Computed values

| Formula | Space group | System | Method | Remark | Calculated band gap [eV] | experiment |
|---|---|---|---|---|---|---|
| TiNbTe4 | P3m1 | - | r²SCAN+rVV10 | - | 0.00 | - |
| SrAl2Se4 | Cccm | - | DFT-HSE06 | - | 4.10 | - |
| MgHfF6 | P42/m | - | DFT-r2SCAN | - | 7.74 | - |
| aluminium iodate | P63 | - | DD-r²SCANH with spin-orbit coupling | - | 6.03 | - |
| HoOF | P63mc | - | r²SCAN+rVV10 | 4f levels left out | 5.72 | - |
| lithium metaphosphate | P212121 | - | DFT-HSE06 | - | 7.67 | - |
| Rb2CuP | Cmcm | - | DFT-PBE | - | 1.01 | - |
| LuH2(BH4) | Pban | - | r²SCAN+D4 | - | 0.14 | - |
| marcasite-type ruthenium diantimonide | - | - | DFT-HSE06 | - | 0.49 | band gap 0.3 eV (powder, 300 K, thermal activation of conductivity) |
| Ta4C3O2 | R-3m | - | r²SCAN+rVV10 | - | 0.00 | - |
| AgAsSe2 | R3m | - | DFT-HSE06 | - | 0.78 | AgAsSe2 (rocksalt (B1), Fm-3m): band gap 0.9 eV |
| Nb7B4C4 | Immm | - | DFT-r2SCAN | - | 0.00 | - |
| RaTiO3 | C2221 | - | DFT-r2SCAN | - | 2.73 | - |
| MgMnO2(OH)2 | Fdd2 | - | DFT-PBE | - | 1.53 | - |
| AsPO4 | Pnma | - | an optimally tuned hybrid with spin-orbit coupling | - | 7.89 | - |
| K2B2S3O13 | R32 | - | DFT-HSE06 | - | 7.52 | - |
| Ra4GaTe5 | C2/m | - | DFT-HSE06 | - | 2.23 | - |
| Co3OF5 | Cm | - | DFT-r2SCAN | - | 0.34 | - |
| cubic CuIr2S4 | - | - | DFT-r2SCAN | - | 0.00 | CuIr2S4 (triclinic charge-ordered low-temperature phase, P-1): band gap 0.15 eV (single crystal, infrared reflectance) |
| CsRbI2 | R-3m | - | DFT-HSE06 | - | 4.94 | - |
| Hg7Ga11Ge7P25 | P1 | - | DFT-HSE06 | - | 1.42 | - |
| orthorhombic germanium(II) selenide | - | - | DFT-HSE06 | - | 0.33 | band gap 1.08 eV (indirect) |
| SbI3Br2Cl6 | P-1 | - | r²SCAN+D4 | - | 1.39 | - |
| Na2PtSb2 | Cmcm | no spin | DFT-PBE | - | 0.00 | - |